Computed values

Task: estimate the DFT-PBE result for In substituting for Ge in GeSi2N4 in Imma (1 in 4).
Answer: computed largest gap near EF 1.392 eV and computed energy gap between occupied and unoccupied states 0.000 eV

Task: estimate the rSCAN result for C on the N site (C_N) (site 2 of 3) in Ga₂Al₂N₃As in Pm (x_C = 16.7%).
Answer: mean density of states in a window of roughly ±0.4 eV centred on EF 0.033 states/eV per atom

Q: What does r2SCAN+D3(BJ) give for the (010) surface of ZrTi3N4 in C2/m (6.1 Å film)?
A: The mean density of states in a window of roughly ±0.2 eV centred on EF is 0.476 states/eV per atom.

Experiment gives TaNO (C2/m) a volume of 13.51 Å³/atom (diffraction).
Task: estimate the SevenNet-0 (machine-learned potential) result for TaNO in C2/m.
Answer: cell volume per atom 14 Å^3/atom

Experiment gives Sn (I41/amd) a volume of 27.05 Å³/atom (diffraction).
Task: estimate the DFT (LDA) result for hexagonal diamond Sn in P6₃/mmc.
Answer: cell volume per atom 34 Å^3/atom

Q: What does HSE06@PBE give for a 2D sheet of 1T-HfS₂ in P-3m1 (N = 2 layers)?
A: The electron affinity χ is 4.8 eV.

When MgLaTl (P-62m) is measured, a = 7.813, c = 4.778 Å (diffraction).
Task: estimate the DFT-PBE result for MgLaTl in P-62m.
Answer: lattice parameter a 7.873 angstrom, cell length c 4.860 angstrom, volumetric mass density 7.019 g/cc, mean nearest-neighbour (NN) spacing 3.154 angstrom and mean Tl–neighbor distance (9 nearest neighbors) 3.237 angstrom

Q: What does SevenNet-l3i5 (machine-learned potential) give for a neutral Te vacancy (next to 3 Cd and 1 Zn) in CdZnTe2 in R3m (28-atom cell, from the pure elements)?
A: The defect formation energy is 2.0 eV.